Calculated properties

DFT (r2SCAN) gives PbHg2ZnS4 (Pmm2) a density of 6.415 g/cm³, a mean distance to the nearest neighbour of 2.480 Å, a lattice constant a of 4.117 Å, a lattice constant b of 9.063 Å, a lattice constant c of 5.564 Å and a mean distance from S to its 4 nearest neighbours of 2.589 Å. mBJ predicts that ZrSi2C3 (Imm2) has a hole mass (harmonic mean over directions) of 0.833 m_e. PET-MAD-S 1.6 (machine-learned potential) gives tetragonal AuSbO$_4$ (#82) a lowest optical phonon at the zone centre (negative if imaginary) of 154.8 cm⁻¹, a mean lattice thermal conductivity at 300 K of 9.777 W/(m K), a lattice thermal conductivity across the c axis at 300 K of 12.14 W/(m K), a lattice thermal conductivity along the c axis at 300 K of 5.050 W/(m K) and a mean lattice thermal conductivity at 300 K with a single isotope of each element of 9.800 W/(m K). PET-MAD-S 1.6 (machine-learned potential) predicts that trigonal MgBeZnTe$_3$ (#156) has a volume of 28.1 Å³ per atom. DFT (r2SCAN) predicts that palladium (Pd) ((110) biaxial strain, ε = -0.8%) has an electron-phonon coupling constant λ of 0.387 and an electrons' mean free path at 300 K of 7.826 nm. hybrid DFT (HSE06) predicts that orthorhombic AgCuZn$_2$ (#25) has a density of states within about 0.2 eV of the Fermi level of 0.239 states/eV per atom and a mean Fermi velocity of 12.27 10⁵ m/s. MACE-MPA-0 (machine-learned potential) predicts that BNbO4 (F-43m) has a longitudinal speed of sound in a polycrystal of 8.057 km/s, a transverse speed of sound in a polycrystal of 3.466 km/s and an elastic Debye temperature of 440.1 K. hybrid DFT (HSE06) gives tetragonal Mg$_3$Cd$_2$Se$_5$ (#119) (cell parameters taken from Mg$_3$Hg$_2$Se$_5$) a mean distance to the nearest neighbour of 2.609 Å and a mean distance from the Cd site to its 4 nearest neighbours of 2.658 Å. DFT-PBEsol gives trigonal LaGa$_3$Al$_2$ (#164) a bulk modulus of 73 GPa. DFT (r2SCAN) predicts that rhombohedral In$_4$GaP$_3$Sb$_2$ (#160) ((11-20) biaxial strain, ε = +1.6%) (remark: without LO-TO splitting) has a top optical phonon of 311 cm⁻¹. r²SCAN+SOC gives monoclinic AgCuGa$_2$Te$_3$S (#8) (remark: doubtful: it includes the strain energy of another functional's geometry) an energy of formation of -0.37 eV per atom. DFT-PBEsol predicts that orthorhombic ScZnRhO$_4$ (#74) ((100) biaxial strain, ε = +0.75%) (remark: doubtful) has a static permittivity of 15.8. DFT (r2SCAN) gives ScAsSe3 (P21/m) a transverse speed of sound in a polycrystal of 1.958 km/s and an elastic Debye temperature of 223.1 K. GFN1-xTB (tight binding) predicts that orthorhombic Pb$_3$ZnSeTe$_3$ (#38) (remark: doubtful: it relaxed to a cell whose proportions differ from the given one's by over 8%; without LO-TO splitting) has a top optical phonon of 183 cm⁻¹. DFT (r2SCAN) gives cubic HfAuIn (#216) ((001) biaxial strain, ε = +2%) an energy relative to the unstrained cell of 9.898 meV/atom and a mean in-plane stress, positive in tension of 3.572 GPa. PBEsol+DMFT gives RhCuAl2 (P4/mmm) a calculated band gap of 0.00 eV. DFT-PBEsol gives zeta′-Au$_5$Sn (-0.75% [0001] uniaxial strain) (remark: doubtful: the k-mesh, or the interpolation on it, may be too coarse) an energy relative to the unstrained cell of 0.410 meV/atom and a uniaxial stress, positive in tension of -0.856 GPa. rev-vdW-DF2 predicts that KRhSe2 (R3m) (+3% biaxial strain in the (0001) plane) has a calculated band gap of 0.59 eV. DFT (r2SCAN) gives RbK2NaBr4 (P2/m) (+3% biaxial strain in the (001) plane) a calculated band gap of 4.66 eV. DFT-PBEsol gives orthorhombic RbKGaF$_5$ (#47) (remark: doubtful) a hole mass (harmonic mean over directions) of 4.086 m_e. hybrid DFT (HSE06) predicts that orthorhombic Sn$_3$Si$_2$Ge (#44) ((001) biaxial strain, ε = -0.5%) has a lattice constant a of 4.253 Å, a lattice constant b of 12.67 Å, a lattice constant c of 6.076 Å, a density of 4.919 g/cm³, a mean distance to the nearest neighbour of 2.508 Å and a shortest distance from Si to its first shell of neighbours of 2.405 Å. r²SCAN+D3(BJ) gives rhombohedral Sb$_2$Se$_2$Te (#166) a lowest optical phonon at the zone centre (negative if imaginary) of 47.40 cm⁻¹. DFT (r2SCAN) gives hexagonal Ti$_2$RhPtGe$_2$ (#187) a bulk modulus of 185 GPa. SG4 predicts that triclinic HgHI (#1) (remark: doubtful: it includes the strain energy of another functional's geometry) has an energy of formation of -0.18 eV per atom. DFT (LDA) predicts that tetradymite-type Sb$_2$SeTe$_2$ (#166) (at 3 GPa) has a calculated band gap of 0.00 eV. Experimentally, Sb2SeTe2 (R-3m) at ambient pressure has a band gap of 0.34 eV (296 K, optical transmission). WC predicts that monoclinic GaBP$_2$ (#8) (remark: doubtful: it includes the strain energy of another functional's geometry) has an energy of mixing from BP and GaP in the P63mc structure of 208.5 meV/atom. DFT-PBEsol predicts that cubic V$_3$SnN (#221) has a lowest optical phonon at the zone centre (negative if imaginary) of 178.6 cm⁻¹, an electron-phonon coupling constant λ of 0.833 and an electrons' mean free path at 300 K of 1.728 nm. hybrid DFT (HSE06) gives monoclinic AcLaTl$_2$SeS$_3$ (#6) a volume of 31.3 Å³ per atom. MVS predicts that hexagonal BaAuO$_2$ (#194) (sheared by +2.25% between the [0001] and [11-20] axes) has a density of states within about 0.2 eV of the Fermi level of 1.573 states/eV per atom. PET-OMat-S (machine-learned potential) predicts that tetragonal BeAu$_2$SnS$_4$ (#82) has a volume of 21.3 Å³ per atom. hybrid DFT (HSE06) predicts that monoclinic Na$_4$H$_2$ClBr (#10) (at 6 GPa) has a lattice constant a of 6.200 Å, a lattice constant b of 3.604 Å, a lattice constant c of 6.234 Å, a density of 2.648 g/cm³, a mean distance to the nearest neighbour of 2.461 Å and a mean distance from the Na site to its 6 nearest neighbours of 2.550 Å. DFT (r2SCAN) gives orthorhombic Nb$_2$Ga$_3$Pd$_3$ (#21) a density of 9.498 g/cm³, a mean distance to the nearest neighbour of 2.769 Å, a lattice constant a of 5.698 Å, a lattice constant b of 7.772 Å, a lattice constant c of 5.639 Å and a mean distance from Pd to its 12 nearest neighbours of 2.804 Å.